HfTi2VO8 (Cmm2) by r2SCAN => length of lattice vector a 6.487 Å, b-axis lattice constant 6.575 Å, unit-cell parameter c 6.072 Å
As2PtZn (R3m) by PBEsol => length of lattice vector a 4.021 Å, unit-cell parameter c 18.48 Å, crystal density 7.899 g/cm^3, mean NN distance 2.396 Å, shortest interatomic distance d_min 2.389 Å
hcp Sc, titanium substitutional, 1 in every 36 substituted by PBEsol => length of lattice vector a 3.266 Å, unit-cell parameter c 5.068 Å, doped-site bond distance d_avg, averaged over the 12 nearest neighbours 3.155 Å, change in average atomic volume -0.953 %
SiZr2 (I4/mcm) by PBEsol => length of lattice vector a 6.550 Å, unit-cell parameter c 5.262 Å, crystal density 6.193 g/cm^3, mean NN distance 2.742 Å, shortest interatomic distance d_min 2.631 Å [expt.: a = 6.57 Å, density 5.99 g/cm³ (tetragonal, theoretical density)]
CdSeTeZn (R3m) by PBE => length of lattice vector a 4.377 Å, unit-cell parameter c 21.40 Å
Co2Ge (Pnma), arsenic-on-germanium substitution, As doping level: 12.5% by PBEsol => length of lattice vector a 4.965 Å, b-axis lattice constant 3.760 Å, unit-cell parameter c 7.130 Å, doped-site bond distance d_avg, averaged over the 10 nearest neighbours 2.427 Å, change in average atomic volume 0.106 %
Ga4SSeTe2 (P3m1), zinc-on-gallium substitution (site 1 of 4), 1 in every 16 substituted by PBE+D3(BJ) => length of lattice vector a 3.904 Å, unit-cell parameter c 15.96 Å, doped-site bond distance d_avg, averaged over the 4 nearest neighbours 2.432 Å, change in average atomic volume -1.594 %
GeSSe (P3m1) by r2SCAN+D3(BJ) => length of lattice vector a 3.501 Å, unit-cell parameter c 5.996 Å, crystal density 4.791 g/cm^3, mean NN distance 2.466 Å, avg. interlayer spacing 5.996 Å [expt.: GeSSe (β): density 3.6 g/cm³ (after shock compression)]
CGe5Si6 (Pmm2) by PBE => length of lattice vector a 3.818 Å, b-axis lattice constant 11.54 Å, unit-cell parameter c 5.372 Å
FeSi-type RuSi by PBE => length of lattice vector a 4.733 Å [expt.: a = 4.73 Å (FeSi type (B20))]
LuAu2In (Fm-3m), Pb substituting for In, 1 in 8 by PBE => length of lattice vector a 6.953 Å, doped-site bond distance d_avg, averaged over the 8 nearest neighbours 3.095 Å, change in average atomic volume 0.893 %
RuVF6Cl2 (Fm-3m) by PBE (remark: doubtful: a missing or small moment may come from starting with too little spin, or none) => length of lattice vector a 8.014 Å
GeSb2SeTe3 (R3m) by rev-vdW-DF2 => length of lattice vector a 4.219 Å, unit-cell parameter c 40.74 Å, crystal density 6.171 g/cm^3, mean NN distance 2.954 Å, avg. interlayer spacing 13.58 Å
Fe2SeTe (Pmmn) by PBEsol => length of lattice vector a 3.886 Å, b-axis lattice constant 4.941 Å, unit-cell parameter c 6.685 Å, crystal density 8.234 g/cm^3, mean NN distance 2.485 Å, shortest interatomic distance d_min 2.442 Å
GeSi2Sn (Pmm2) by PBEsol => length of lattice vector a 4.082 Å, b-axis lattice constant 12.30 Å, unit-cell parameter c 5.746 Å
Mg4O8SiSn (F-43m) by r2SCAN => length of lattice vector a 8.339 Å
AlFe3H (Pm-3m), cadmium-on-aluminum substitution, Cd doping level: 25% by PBEsol => length of lattice vector a 3.682 Å, doped-site bond distance d_avg, averaged over the 12 nearest neighbours 2.644 Å, change in average atomic volume 2.719 %
C4NbZr3 (R-3m) by r2SCAN => length of lattice vector a 3.286 Å, unit-cell parameter c 32.27 Å
GaMgNi2 (Fm-3m), indium-on-magnesium substitution, 1 in every 8 substituted by r2SCAN => length of lattice vector a 5.872 Å, doped-site bond distance d_avg, averaged over the 8 nearest neighbours 2.561 Å, change in average atomic volume 1.230 %
MgTe5Zn4 (Cm), antimony-on-tellurium substitution (site 5 of 5), 1 in every 15 substituted by r2SCAN => length of lattice vector a 7.558 Å, b-axis lattice constant 4.366 Å, unit-cell parameter c 18.07 Å, doped-site bond distance d_avg, averaged over the 4 nearest neighbours 2.597 Å, change in average atomic volume -0.227 %
As2Br2ScV (Pm) by PBE+D3(BJ) => length of lattice vector a 6.098 Å, b-axis lattice constant 3.552 Å, unit-cell parameter c 6.312 Å, crystal density 4.926 g/cm^3, mean NN distance 2.506 Å, cell angle beta (conventional cell) 90.58 °
Bi3Se2Te (P-3m1) by PBE+D3(BJ) => length of lattice vector a 4.293 Å, unit-cell parameter c 22.87 Å [expt.: a = 4.264, c = 23.25 Å (telluronevskite)]
Ge2SiSn (R3m), aluminum-on-silicon substitution, 1 in every 7 substituted by PBE => length of lattice vector a 4.167 Å, unit-cell parameter c 20.68 Å, doped-site bond distance d_avg, averaged over the 4 nearest neighbours 2.537 Å, change in average atomic volume 0.300 %
Pb4S3Se (Cmmm), aluminum-on-lead substitution (next to 5 S and 1 Se), 12.5% Al doping, in-plane biaxial strain of +1.5%, (001) orientation (pseudocubic {110}) by PBE => length of lattice vector a 8.703 Å, b-axis lattice constant 12.31 Å, unit-cell parameter c 4.202 Å, doped-site bond distance d_avg, averaged over the 6 nearest neighbours 2.807 Å, change in average atomic volume -0.907 %
Pb4S2SnTe3 (C2/m) by PBEsol => length of lattice vector a 7.586 Å, b-axis lattice constant 4.379 Å, unit-cell parameter c 18.03 Å
3R-NbS2 (R3m) by PBE+D3(BJ) => length of lattice vector a 3.299 Å, unit-cell parameter c 17.63 Å, crystal density 4.709 g/cm^3, mean NN distance 2.463 Å, avg. interlayer spacing 5.876 Å [expt.: a = 3.33, c = 17.91 Å (rhombohedral), density 4.4 g/cm³ (rhombohedral, 298 K)]
AuCa2N (Cmcm) by r2SCAN => length of lattice vector a 3.536 Å, b-axis lattice constant 18.10 Å, unit-cell parameter c 4.916 Å [expt.: a = 3.581, b = 18.064, c = 4.919 Å (diffraction, on the paper's own axes)]
chalcopyrite CaGeN2 by PBEsol => length of lattice vector a 5.419 Å, unit-cell parameter c 7.100 Å, crystal density 4.483 g/cm^3, mean NN distance 2.004 Å, shortest interatomic distance d_min 1.871 Å [expt.: a = 5.426, c = 7.154 Å (chalcopyrite)]
S3SeSn2, two-dimensional crystal by PBEsol => length of lattice vector a 3.682 Å, b-axis lattice constant 12.73 Å, mean NN distance 2.585 Å, height difference Δz between the highest and lowest atoms 3.283 Å, mean separation ⟨d⟩ between sulfur and its 3 closest neighbors 2.575 Å
Co6MoW (P-6m2) by PBE => length of lattice vector a 5.103 Å, unit-cell parameter c 4.087 Å
O8Ti3Zn2 (R-3m) by PBEsol => length of lattice vector a 5.945 Å, unit-cell parameter c 14.09 Å, crystal density 4.646 g/cm^3, mean NN distance 1.943 Å, shortest interatomic distance d_min 1.931 Å [expt.: ZnTi1.5O4 (alloy, spinel, Fd-3m): density 4.52 g/cm³ (X-ray density)]
In2PSb (P3m1), Zn substituting for In (next to 1 P and 3 Sb), 1 in 18 by PBEsol => length of lattice vector a 4.327 Å, unit-cell parameter c 7.233 Å, doped-site bond distance d_avg, averaged over the 4 nearest neighbours 2.528 Å, change in average atomic volume -1.646 %